With HSE06, we obtain for ordered Sc0.25Ga0.25Al0.5N [Pm, monoclinic] (+4.5% (010) biaxial strain) a calculated smallest direct gap of 3.922 eV.
Calculations on TlInS2 [I4/mcm, tetragonal] (lattice parameters set to TlInSe2 values) with r2SCAN yield a calculated smallest direct gap of 1.430 eV. As measured, unstrained TlInS2 (monoclinic layered, C2/c) has a smallest direct gap of 2.28 eV (300 K, optical measurements).
With HSE06@PBE, we obtain for w-BN a calculated smallest direct gap of 9.915 eV. Experimentally, BN (hexagonal (h-BN), P63/mmc) has a smallest direct gap of 6.45 eV (film, doped, 300 K, photocurrent excitation spectroscopy).
With AM05, we obtain for CaTiMoO6 [P312] (+1% uniaxial strain along [0001]) a calculated smallest direct gap of 2.848 eV.